ScRuCuGa (F-43m) was studied in DFT (r2SCAN), where its volume equals 14.7 Å³/atom.

Ca6RhAu5 (Immm) was studied in DFT (r2SCAN), where its volume equals 22.8 Å³/atom.

Within r²SCAN+rVV10, Ag1 Au1 Cl6 Cs2 (Fm-3m) is found to have a volume of 26.6 Å³/atom. When it is measured, the volume is 28.53 Å³/atom (diffraction).

Within r²SCAN+rVV10, Pa4 Se1 Tc1 Te2 (P2/m) is found to have a volume of 26.0 Å³/atom.